Computed values

GeSiO₄ (space group P-42₁m, no. 113)
functional: WC
remark: doubtful: it includes the strain energy of another functional's geometry
formation energy: -2.21 eV per atom

TiVSi (space group R3m), at 3 GPa
functional: LDA
electronic DOS in a window of about ±0.4 eV centered on the Fermi energy: 0.938 states/eV per atom

IrRu (space group P-6m2, no. 187)
functional: SevenNet-l3i5 (machine-learned potential)
min. optical phonon freq. at Γ (imag. as negative): 132.2 cm-1

CuNi₂Co (space group P2/m, no. 10), biaxially strained by -1.2% in the (010) plane
functional: PBEsol
electronic DOS in a window of about ±0.2 eV centered on the Fermi energy: 1.278 states/eV per atom
average electron speed at the Fermi level: 2.442 10⁵ m/s
spin polarization near E_F: -72.39 %
highest spin moment of any atom: 1.706 μ_B
strain energy E_s: 4.861 meV atom⁻¹

Sn₄Cu₃Au (space group C2/m, no. 12), biaxially strained by -0.75% in the (001) plane
functional: PBEsol
distance from Sn to its farthest first-shell neighbor: 2.799 Å

NaY2FeO6 (space group R-3)
functional: PBEsol
electron effective mass: 1.51 m_e

GaAlCu₆ (space group Pmm2, no. 25), external pressure of 10 GPa
functional: PET-OMAD-S (machine-learned potential)
cell volume per atom: 11.2 Å³/atom

Nb₃Ta₃C₄ (space group P3m1, no. 156)
functional: r2SCAN
calculated electronic band gap: 0.00 eV

2H-WS₂, -0.75% [11-20] uniaxial strain
functional: r²SCAN+D3(BJ)
min. optical phonon freq. at Γ (imag. as negative): 25.74 cm-1

CaWO4 (space group I41/a)
functional: PBEsol
cell volume per atom: 12.8 Å³/atom
measured: volume = 13.03 Å³/atom (diffraction)

NbSnSi4Ge6 (space group C222)
functional: GFN1-xTB (tight binding)
cell volume per atom: 23.3 Å³/atom

AgAuMg₂ (space group Fm-3m, no. 225), biaxially strained by +3% in the (111) plane
functional: r²SCAN+rVV10
electronic DOS in a window of about ±0.2 eV centered on the Fermi energy: 0.254 states/eV per atom
average electron speed at the Fermi level: 13.26 10⁵ m/s